Computed values

formula  symmetry  case  experimental value  method  remark  result
tetragonal silver indium sulfide  -  vanadium dopant on an In site, 1 in every 10 substituted  undoped AgInS2 (chalcopyrite, I-42d): band gap = 1.9 eV  hybrid DFT (HSE06)  -  calculated largest gap near E_F 1.703 eV; calculated energy gap between occupied and unoccupied states 1.703 eV; total spin moment per cell 2 μB; maximum site-projected spin moment 1.809 μB
Ga₂Al₅P₄As₃  P1  Hᵢ (q = 0) center, calculated in a cell of 28 atoms  -  vdW-DF2  -  calculated largest gap near E_F 1.438 eV; calculated energy gap between occupied and unoccupied states 0.000 eV
SnO (tin monoxide)  Pca2₁  -  SnO (P4/nmm): band gap = 0.7 eV  hybrid DFT (HSE06)  -  calculated largest gap near E_F 2.261 eV; calculated energy gap between occupied and unoccupied states 2.261 eV
In3Al5P8  R3m  Ti substituting for Al (site 4 of 5), 1 in 20  -  DFT (r2SCAN)  -  calculated largest gap near E_F 0.655 eV; calculated energy gap between occupied and unoccupied states 0.000 eV
CrVO4-type indium phosphate  Cmcm  Tl_In center, 1 in every 6 substituted  undoped InPO4 (orthorhombic, Cmcm): band gap = 4.5 eV  hybrid DFT (HSE06)  -  calculated largest gap near E_F 3.900 eV; calculated energy gap between occupied and unoccupied states 3.900 eV
Li2Ti6O13  C2/m  Sn substituting for Ti (site 2 of 3), 1 in 12  undoped Li2Ti6O13 (C2/m): band gap = 3.52 eV (powder)  GFN1-xTB (tight binding)  -  calculated largest gap near E_F 1.965 eV; calculated energy gap between occupied and unoccupied states 1.965 eV
Ga₇NP₃As₃  Cm  Sb_P center (site 2 of 3), 1 in every 9 substituted  -  hybrid DFT (HSE06)  doubtful: the cells may differ in a second way, such as a distortion that only some of them made, so their differences needn't come from the stated change  calculated largest gap near E_F 0.872 eV; calculated energy gap between occupied and unoccupied states 0.872 eV
stannite CuMn₂InSe₄  -  -  -  HISS  -  calculated largest gap near E_F 2.371 eV; calculated energy gap between occupied and unoccupied states 2.371 eV; maximum site-projected spin moment 4.569 μB
CdZn₄S₂Se₃  Imm2  -  -  DFT (r2SCAN)  -  calculated largest gap near E_F 1.733 eV; calculated energy gap between occupied and unoccupied states 1.733 eV
CdHg₂SeO₆  P1̄  Cl_O center (site 1 of 6), 1 in every 24 substituted  -  PBEsol+D3  doubtful  calculated largest gap near E_F 0.409 eV
SbTeI  C2/m  S substituting for Te, 1 in 12  undoped SbTeI (phase not stated): optical gap = 1.28 eV (in the basal plane, E perpendicular to c)  r²SCAN+D3(BJ)  -  calculated largest gap near E_F 0.974 eV; calculated energy gap between occupied and unoccupied states 0.974 eV
Mg₄Zn₃O₇  I4/mmm  -  -  DFT-PBEsol  -  calculated largest gap near E_F 1.909 eV; calculated energy gap between occupied and unoccupied states 1.909 eV
CdHgC₄N₄Se₄  P1  -  -  hybrid DFT (HSE06)  -  calculated largest gap near E_F 3.282 eV; calculated energy gap between occupied and unoccupied states 3.282 eV
delafossite silver indium oxide  -  Hf_In center, 1 in every 7 substituted  AgInO2 (R-3m): optical gap = 2.1 eV (from a Tauc plot, at an unstated temperature, by diffuse reflectance, on a powder)  r²SCAN+D3(BJ)-ATM  -  calculated largest gap near E_F 0.924 eV; calculated energy gap between occupied and unoccupied states 0.000 eV
Fr2NaFeCl6  Fm-3m  neutral O interstitial, 30-atom cell  -  B3LYP  -  calculated largest gap near E_F 2.865 eV; calculated energy gap between occupied and unoccupied states 2.865 eV; total spin moment per cell 17 μB; maximum site-projected spin moment 4.114 μB
Ga₈Se₃S₅  P3m1  S_Se (q = 0) center (site 3 of 3), calculated in a cell of 48 atoms  -  r²SCAN+rVV10  -  calculated largest gap near E_F 1.769 eV; calculated energy gap between occupied and unoccupied states 1.769 eV